DFT results

PBEsol-1/2 gives SrCd2Sb2 (space group #164) (geometry optimized at the r²SCAN+rVV10 level) a theoretical least direct gap of 0.97 eV. vdW-DF3-opt2 predicts that Li2In2SiSe6 (space group #9) has a theoretical least direct gap of 1.34 eV. As measured, it has a band gap of 2.54 eV (powder). DD-RSH-CAM with spin-orbit coupling gives antifluorite K2Se (space group #225) (geometry optimized at the r²SCAN+rVV10 level) a theoretical least direct gap of 4.49 eV. vdW-DF2 gives Cs2AgSbCl6 double perovskite (space group #225) a theoretical least direct gap of 2.40 eV. HSE06+D3 gives Ca2Ta2O7 (space group C2) a theoretical least direct gap of 5.12 eV. revTPSS predicts that K3SmAs2S8 (space group #15) (remark: 4f levels left out) has a theoretical least direct gap of 2.12 eV. Experiment gives K3SmAs2S8 (C2/c) a band gap of 2.2 eV (UV/vis/NIR spectroscopy). LC-ωPBE gives trigonal SbI3 (geometry optimized at the r²SCAN+rVV10 level) a theoretical least direct gap of 6.65 eV. Experiment gives it a band gap of 2.3 eV. DD-RSH-CAM with spin-orbit coupling gives tetragonal LaOCl (with r2SCAN cell and atomic positions) a theoretical least direct gap of 6.93 eV. QSGW gives orthorhombic LiInS2 (with r2SCAN cell and atomic positions) a theoretical least direct gap of 4.49 eV. In the lab, it shows a band gap of 3.72 eV (orthorhombic wurtzite-type (beta-NaFeO2 type), single crystal, 80 K, optical absorption edge). HSE06 with spin-orbit coupling gives rock-salt RbCl (space group Fm-3m) (on the r2SCAN+rVV10 structure) a theoretical least direct gap of 6.30 eV. As measured, it has a band gap of 8.2 eV (NaCl type). QSGW with the vertex predicts that perovskite BaZrS3 (geometry optimized at the r²SCAN+rVV10 level) has a theoretical least direct gap of 2.20 eV. As measured, BaZrS3 (Pnma) has a band gap of 1.83 eV (distorted perovskite, powder, diffuse reflectance and transmittance). r2SCAN0 gives Cs2AgF4 (space group #64) a theoretical least direct gap of 4.35 eV. PBE0 gives Ba3P3O10Cl (space group #29) a theoretical least direct gap of 7.78 eV. G0W0 from r2SCAN gives corundum-type Mg4Ta2O9 (space group P-3c1) (on the r2SCAN structure) a theoretical least direct gap of 6.94 eV. r2SCAN+rVV10, corrected for spin-orbit coupling predicts that half-Heusler HfPdSn (space group F-43m) has a theoretical least direct gap of 1.37 eV. vdW-DF-cx gives cotunnite-type SnCl2 a theoretical least direct gap of 3.30 eV. Experimentally, SnCl2 (Pnma) has a band gap of 3.9 eV. CAM-B3LYP predicts that Ruddlesden-Popper Sr2TiO4 (space group I4/mmm) (on the r2SCAN structure) has a theoretical least direct gap of 6.74 eV. r2SCANh gives Ba3Dy2P4S16 (space group #60) (remark: 4f levels left out) a theoretical least direct gap of 3.41 eV. CAM-B3LYP predicts that AgAsSe2 (space group #166) (with r2SCAN cell and atomic positions) has a theoretical least direct gap of 3.36 eV. Experiment gives AgAsSe2 (rocksalt (B1), Fm-3m) a band gap of 0.9 eV. revPBE gives K2SiO3 (space group #14) (remark: it relaxed far from the starting structure) a theoretical least direct gap of 3.73 eV. B3LYP gives matlockite-type SrClF a theoretical least direct gap of 7.68 eV. B3LYP predicts that Ba2HgS5 (space group Pnma) (on the r2SCAN+rVV10 structure) has a theoretical least direct gap of 3.08 eV. B3LYP gives La2Ti2O7 (space group #4) (with r2SCAN cell and atomic positions) a theoretical least direct gap of 4.79 eV. Experiment gives it a band gap of 3.8 eV (monoclinic perovskite). r2SCAN+D3 gives Cs2Hg3S4 (space group #72) a theoretical least direct gap of 2.31 eV. In experiments on it, the band gap is 2.81 eV (direct). HSE gives Tl3CuNb2Se12 (space group #14) (remark: it relaxed far from the starting structure) a theoretical least direct gap of 1.80 eV. G0W0 from r2SCAN, plus r2SCAN's shift by spin-orbit coupling gives claudetite I (As2O3) (geometry optimized at the r²SCAN+rVV10 level) a theoretical least direct gap of 6.15 eV. When it is measured, the band gap is 4.0 eV (monoclinic). PBE+U gives calcite-type FeBO3 a theoretical least direct gap of 2.01 eV. PBE0 predicts that xenotime TbPO4 (remark: 4f levels left out) has a theoretical least direct gap of 8.73 eV. G0W0 from HSE06 gives Cs2ZnGe3S8 (space group #14) (geometry optimized at the r²SCAN+rVV10 level) (remark: it relaxed far from the starting structure) a theoretical least direct gap of 4.27 eV. BLYP predicts that Bi2MoO6 (space group #14) (remark: it relaxed far from the starting structure) has a theoretical least direct gap of 2.93 eV. PBE0 predicts that ReO3-type ScF3 has a theoretical least direct gap of 10.09 eV. B3LYP gives tetragonal scheelite BiVO4 (space group #88) a theoretical least direct gap of 3.88 eV.